Simulation summary

crystal, symmetry, system, theory, remark, result, lab value
SnGe, "P-6m2, No. 187", -, r2SCAN meta-GGA, -, density 5.466 g/cm³; mean distance to the nearest neighbour 2.628 Å; lattice constant a 4.324 Å; lattice constant c 14.36 Å; mean distance from the Sn site to its 4 nearest neighbours 2.742 Å, -
LuSc3N4, "P-43m, No. 215", -, PET-MAD-S 1.6+D3(BJ) (machine-learned potential), -, bulk modulus 137 GPa, -
Ba2IrZnO6, "Fm-3m, No. 225", under biaxial strain of -1% in the (001) plane, SCAN+rVV10, not the ground state, largest spin moment on one atom 1.502 μB, -
LiInS2, "I4/mcm, No. 140", -, HSE06 hybrid DFT, -, calculated smallest direct gap 2.954 eV; hole mass (harmonic mean over directions) 0.694 m_e, LiInS2 (Pna21): band gap 3.57 eV (298 K)
Na5H4Cl, "Immm, No. 71", -, GGA-PBEsol, -, volume 16.0 Å³/atom, -
MnPdNi10, C2/m, -, MACE-MPA-0 (machine-learned potential), -, bulk modulus 196 GPa, -
Zn2STe, "P3m1, No. 156", uniaxially strained by +1.5% along [0001], N12, -, volume 23.7 Å³/atom, -
In2Ga2P3As, "Cmm2, No. 35", -, GGA-PBEsol, -, energy of formation -0.26 eV/atom, -
Y2O3, "Pbcn, No. 60", -, HSE06 hybrid DFT, -, calculated smallest direct gap 5.962 eV, "Y2O3 (cubic bixbyite, Ia-3): optical gap 5.71 eV (powder, diffuse reflectance)"
WHfSe3Te, "P3m1, No. 156", at the lattice parameters of WTiSe3Te, M06-SX, -, calculated band gap 0.00 eV, -
RbSbO2, "C2/c, No. 15", -, r²SCAN+D4, -, volume 20.6 Å³/atom, -
MnAg2AuS4, I-42m, +0.5% biaxial strain in the (001) plane, r2SCAN meta-GGA, -, lowest optical phonon at the zone centre (negative if imaginary) -43.19 cm⁻¹, -
HfZr3H8, "I4/mmm, No. 139", -, OFR2, -, volume 8.9 Å³/atom, -
GeTiN2O, "I4mm, No. 107", -, SevenNet-0 (machine-learned potential), -, energy of formation -1.18 eV/atom, -
Sc2CuAgSn2S6, "Cm, No. 8", uniaxially strained by +2% along [100], r2SCAN meta-GGA, -, lowest optical phonon at the zone centre (negative if imaginary) 27.09 cm⁻¹; mean electronic relative permittivity 9.455; long-wavelength refractive index (mean over directions) 3.075, -
LaSc2In3, "P4/mmm, No. 123", -, DFT-LDA, doubtful: it includes the strain energy of another functional's geometry, energy of formation -0.51 eV/atom, -